Within r2SCAN, KCuSe4 in P2_12_12_1 is found to have an atomic volume of 26 Å³ per atom. Within HSE06, Zn3ScN3 in P63/mmc is found to have an atomic volume of 11 Å³ per atom. LaAuAl in P-62m was studied in r2SCAN, where its atomic volume equals 24 Å³ per atom. Sr3Lu8O15 in Cm was studied in HSE06, where its atomic volume equals 14 Å³ per atom. YbUO2N in Pnma was studied in r2SCAN, where its atomic volume equals 14 Å³ per atom. Within r2SCAN, K2LaS4Cl in I-42d is found to have an atomic volume of 29 Å³ per atom. Within r2SCAN, RbY(SeO3)Cl2 in P-1 is found to have an atomic volume of 24 Å³ per atom. ZrI2 in C2/m was studied in r2SCAN+D3, where its atomic volume equals 32 Å³ per atom. In the lab, ZrI2 (P21/m) shows a volume of 31.61 Å³/atom (diffraction). Within r2SCAN+D4, P3O2F11 in P1 (spin-unpolarized) is found to have an atomic volume of 14 Å³ per atom. TaVRu2 in P4/mmm was studied in PBE, where its atomic volume equals 15 Å³ per atom. Ba2Co4O7 in Imm2 was studied in r2SCAN+U, where its atomic volume equals 15 Å³ per atom. Ac2CdTe4 in Fd-3m was studied in r2SCAN+rVV10, where its atomic volume equals 42 Å³ per atom.